We ran r²SCAN on TbMnSi (No. 129) (remark: 4f moments left out) and found that its largest atomic moment is 3.61 μB, its magnetisation is 0.00 T, its size of the spin polarisation at Fermi level is 0.00 % and its lead of parallel spins over the best other order is -176 meV per magnetic atom. Experiment gives TbMnSi (P4/nmm) an ordered moment of 8.45 μB (for Tb, 2 K, neutron powder diffraction).